Computed values

Calculations on CsVF4 (P-62m) with PBEsol yield a mean atomic volume of 17 Å^3/atom.
Calculations on K3O8ScV2 (P-3m1, No. 164) with PBE yield a mean atomic volume of 16 Å^3/atom. Measurements on K3O8ScV2 (P-3m1) find a volume of 15.36 Å³/atom (293 K, diffraction).
Calculations on Pb6S5Se (P2/m, No. 10) with PBE yield a mean atomic volume of 28 Å^3/atom.
Calculations on TaTe4 (P4/mcc) with PET-OMAD-S (machine-learned potential) yield a mean atomic volume of 29 Å^3/atom. Measurements on TaTe4 (P4cc) find a volume of 28.89 Å³/atom (diffraction).